Calculated properties

MgB2SiN4 in I-42m by AFQMC → cohesive energy 5.611 eV/atom
TiCrMo in Imma, #74 by GGA-PBEsol → lowest optical phonon at the zone centre (negative if imaginary) 163.9 cm⁻¹
SrAlGaTe4 in I222 by r2SCAN+D3(BJ) → mean electronic relative permittivity 7.366, long-wavelength refractive index (mean over directions) 2.714
KRbAl₂Te₄ in P2/m, #10 by r2SCAN+D3(BJ) → lowest optical phonon at the zone centre (negative if imaginary) 45.76 cm⁻¹, mean electronic relative permittivity 4.863, long-wavelength refractive index (mean over directions) 2.205
NaCaP in P4/nmm by GGA-PBEsol → bulk modulus 44 GPa
Sc₂Se₃ in C2/m, #12 by GGA-PBEsol → longitudinal speed of sound in a polycrystal 4.618 km/s, transverse speed of sound in a polycrystal 2.757 km/s, elastic Debye temperature 318.8 K
CsYZnSe3 in Cmcm by r²SCAN → volume 30.5 Å³/atom; vs experimental value: volume 29.82 Å³/atom (153 K, diffraction)
In₄NPAs₂ in I4̄, #82 by GGA-PBEsol → bulk modulus 72 GPa
BeHgS₂ in R3m, #160 by r²SCAN → volume 19.6 Å³/atom
LiHg₂BSe₄ in I4̄, #82, +3% isotropic strain within the (001) plane by HSE (remark: without LO-TO splitting) → highest zone-center phonon frequency 562 cm-1
HgSnSe₂ in P4/mmm, #123 by HSE → bulk modulus 59 GPa
MoVSe₄ in P6̄m2, #187 by HSE (remark: doubtful: it includes the strain energy of another functional's geometry) → formation energy -0.81 eV/atom
Ba₂Ca₄Sr₃Mg₃ in C2/m, #12 by HSE → density of states within about 0.4 eV of the Fermi level 0.891 states/eV per atom, highest zone-centre vibration of the computed cell 172.9 cm⁻¹, energy of mixing from Ba2SrMg and Ca2SrMg in the P4/mmm structure 6.949 meV/atom
Ta₃W₂Rh in P4/mmm, #123 by r²SCAN → density of states within about 0.4 eV of the Fermi level 0.621 states/eV per atom, highest zone-centre vibration of the computed cell 206.6 cm⁻¹
YSc₄ in I4/mmm, #139 by r²SCAN → lowest optical phonon at the zone centre (negative if imaginary) 72.52 cm⁻¹
KCuCl₂ in I4̄2d, #122, +1.5% equibiaxial strain in (001), other strain components zero by GGA-PBEsol → calculated smallest direct gap 1.262 eV
Ga2AsSb in P-4m2, +2.25% biaxial strain in the (001) plane by GGA-PBEsol → lowest optical phonon at the zone centre (negative if imaginary) 47.90 cm⁻¹, mean lattice thermal conductivity at 300 K 16.20 W/(m K), lattice thermal conductivity across the c axis at 300 K 17.35 W/(m K), lattice thermal conductivity along the c axis at 300 K 13.91 W/(m K), mean lattice thermal conductivity at 300 K with a single isotope of each element 16.46 W/(m K)
TiNb₂Mo in Fm3̄m, #225 by r²SCAN → lattice constant a 6.475 Å, density 8.065 g/cm³, mean distance to the nearest neighbour 2.804 Å
Hf₂CS in R3̄m, #166 by GGA-PBEsol → resistivity times mean free path, ρλ (mean over directions) 19.66 10⁻¹⁶ Ω m², resistivity times mean free path, ρλ (in the basal plane) 14.59 10⁻¹⁶ Ω m², energy relative to the P63/mmc structure 101.3 meV/atom, Poisson's ratio (Hill average) 0.248, longitudinal speed of sound in a polycrystal 5.322 km/s, transverse speed of sound in a polycrystal 3.082 km/s
Fe₃Mo₃Ge₂ in R32, #155 by PET-OMat-S (machine-learned potential) → bulk modulus 199 GPa
Cd₂SnSiP₄ in I4̄, #82, +2.4% isotropic strain within the (110) plane by r²SCAN (remark: without LO-TO splitting) → highest zone-center phonon frequency 441 cm-1
MgSe2 in R-3m, +3.6% biaxial strain in the (0001) plane by HSE → strain normal to the (0001) plane -1.388 %
HfIrCu in Cmcm, #63 by rev-vdW-DF2 → density of states within about 0.2 eV of the Fermi level 0.538 states/eV per atom
Cu₂ZnTiS₄ in I4̄2m, #121 by AM05 → mean electron effective mass 1.06 m_e
NbCrN in P4/nmm, +2% uniaxial strain along [001] by r2SCAN+SOC → volume 11.3 Å³/atom; vs experimental value: unstrained NbCrN (P4/nmm): volume 11.36 Å³/atom (diffraction)
Y₂HfZrN₂O₄ in C2, #5 by GGA-PBEsol → hole mass (harmonic mean over directions) 1.049 m_e, shear modulus (Hill average) 88.54 GPa, Young's modulus (Hill average) 227.8 GPa, Poisson's ratio (Hill average) 0.286, longitudinal speed of sound in a polycrystal 6.545 km/s
YSeCl in Pmmn, #59 by LDA → highest zone-centre vibration of the computed cell 267.5 cm⁻¹
La₂Rh in P3̄m1, #164 by rev-vdW-DF2 → lowest optical phonon at the zone centre (negative if imaginary) 68.26 cm⁻¹
ZnTeO₄ in P2/c, #13, using the ZnWO₄ cell parameters by mBJ → calculated smallest direct gap 2.845 eV
wurtzite ZnS in P63mc, -1% biaxial strain in the (10-10) plane by CHGNet 0.3.0+D3(BJ) (machine-learned potential) → energy relative to the unstrained cell 1.483 meV/atom, mean in-plane stress, positive in tension -1.174 GPa
Hf2ZrTiS4Se4 in P1 by rVV10 (remark: doubtful: the gap is so narrow that the bands may be inverted) → mean electron effective mass 0.57 m_e
Ga₃Al₄P₇ in R3m, #160, using the Ga₃Al₄As₇ cell parameters by r²SCAN → calculated smallest direct gap 1.789 eV